First-principles data

[GGA-PBEsol] ordered In0.75Ga0.25N [C2/m, No. 12] (remark: doubtful: the gap is so narrow that the bands may be inverted): direction-averaged hole mass mh (harmonic mean) = 0.568 mₑ
[MACE-MPA-0 (machine-learned potential)] ordered AlP0.25Sb0.5As0.25 [Pm, No. 6]: formation energy per atom = -0.33 eV per atom
[GGA-PBEsol] IrCoAl2 [P4/mmm], +2% uniaxial strain along [110]: density of electronic states g(E) within roughly 0.2 eV on either side of the Fermi level = 0.307 states/eV per atom, average electron speed at the Fermi level = 4.073 10⁵ m/s, spin polarization near EF = 14.78 %, largest local spin magnetic moment μ_spin = 0.278 Bohr magnetons, strain energy Es = 4.929 meV atom⁻¹, uniaxial stress σ (positive in tension) = 6.468 GPa
[r²SCAN] ordered Hf1.5Zr0.5N [Amm2, No. 38]: formation energy per atom = -1.42 eV per atom
[r²SCAN] ZrSnS4, ultrathin sheet: CBM depth below vacuum = 6.25 eV
[PBE+D3(BJ)] TiReS4 [P-6m2, No. 187]: ρ = 5.684 g cm⁻³, average nearest-neighbor distance = 2.404 Å, a = 3.257 Å, c = 11.52 Å, average Ti-site bond length (6 nearest neighbors) = 2.413 Å
[GGA-PBE] Y3MnAu5 [R-3, No. 148]: atomic volume = 21.4 Å³/atom; vs lab value: volume 20.97 Å³/atom (293 K, diffraction)
[PBE+D3(BJ)] CuPt-ordered Ga2PAs [R3m]: calculated electronic band gap = 0.87 eV; vs lab value: GaP0.5As0.5 (alloy, F-43m): band gap 2.05 eV
[GGA-PBE] InAg2BiSb2 [R3m, No. 160]: ρ = 7.912 g cm⁻³, average nearest-neighbor distance = 2.957 Å, a = 4.873 Å, c = 23.98 Å, average Ag-site bond length (first coordination sphere) = 2.986 Å
[DFT-LDA] B4N3Sb [Pmm2]: formation energy per atom = 0.04 eV per atom
[GGA-PBE] Mg3Au [P63/mmc, No. 194], -1.6% isotropic strain within the (0001) plane: a = 4.631 Å, c = 8.594 Å, ρ = 5.615 g cm⁻³, average nearest-neighbor distance = 2.743 Å, smallest first-neighbour distance of magnesium = 2.674 Å, distance from magnesium to the furthest atom in its first coordination sphere = 3.058 Å; vs lab value: unstrained Mg3Au (DO_18, P63/mmc): a = 4.63, c = 8.44 Å
[SevenNet-0 (machine-learned potential)] RuPdGe [P4/nmm, No. 129]: formation energy per atom = -0.32 eV per atom
[PET-OMat-S (machine-learned potential)] FeCoPdRh [Pmmm]: bulk elastic modulus = 148 GPa
[GGA-PBEsol] CdFe2O4 [I41/amd, No. 141], +2% isotropic strain within the (001) plane: magnetic moment = 0.00 μ_B/atom
[WC] CuSnF6 [R-3, No. 148] (remark: doubtful: a missing or small moment may come from starting with too little spin, or none): density of electronic states g(E) within roughly 0.2 eV on either side of the Fermi level = 0.879 states/eV per atom, largest local spin magnetic moment μ_spin = 0.000 Bohr magnetons
[CHGNet 0.3.0 (machine-learned potential)] YBaCuMnO5 [P4mm, No. 99]: lowest zone-center optical phonon frequency (negative if imaginary) = 71.22 cm^-1
[vdW-DF-C09] CoNi2Ag3 [Cm]: density of electronic states g(E) within roughly 0.2 eV on either side of the Fermi level = 1.544 states/eV per atom, spin polarization near EF = -76.12 %, largest local spin magnetic moment μ_spin = 1.707 Bohr magnetons
[GGA-PBE] ordered Mg0.5Zn0.5Se [P63mc, No. 186]: direction-averaged hole mass mh (harmonic mean) = 0.339 mₑ, Voigt–Reuss–Hill shear modulus = 20.14 GPa, isotropic Young's modulus in the Voigt–Reuss–Hill (VRH) scheme = 53.29 GPa, stiffness matrix element C11 = 78.74 GPa, stiffness matrix element C12 = 38.96 GPa
[PBE+U] Er4EuZn15 [R-3m, No. 166]: formation energy per atom = -0.21 eV per atom
[HSE] WSe2, ultrathin sheet, lattice fixed to that of WS2: calculated direct gap Eg,dir = 2.800 eV
[GGA-PBE] MgLaLuO4 [I4mm, No. 107], 6 GPa: calculated direct gap Eg,dir = 3.004 eV
[MACE-MPA-0 (machine-learned potential)] Fe4Pd [R-3m, No. 166]: stiffness matrix element C44 = 56.60 GPa, Voigt-Reuss-Hill Poisson ratio ν_VRH = 0.327, speed of sound (longitudinal, polycrystalline) = 5.347 km s⁻¹, transverse acoustic velocity vT in polycrystalline form = 2.711 km s⁻¹, Debye temperature from elastic constants = 387.3 K
[r²SCAN] AlF3 [Pm-3m], -2% biaxial strain in the (001) plane: CBM effective mass = 0.58 mₑ
[CHGNet 0.3.0 (machine-learned potential)] AuCu3-type MgPd3: Voigt–Reuss–Hill shear modulus = 23.69 GPa, isotropic Young's modulus in the Voigt–Reuss–Hill (VRH) scheme = 66.84 GPa, stiffness matrix element C11 = 139.5 GPa, stiffness matrix element C12 = 117.9 GPa, stiffness matrix element C44 = 39.78 GPa, Voigt-Reuss-Hill Poisson ratio ν_VRH = 0.411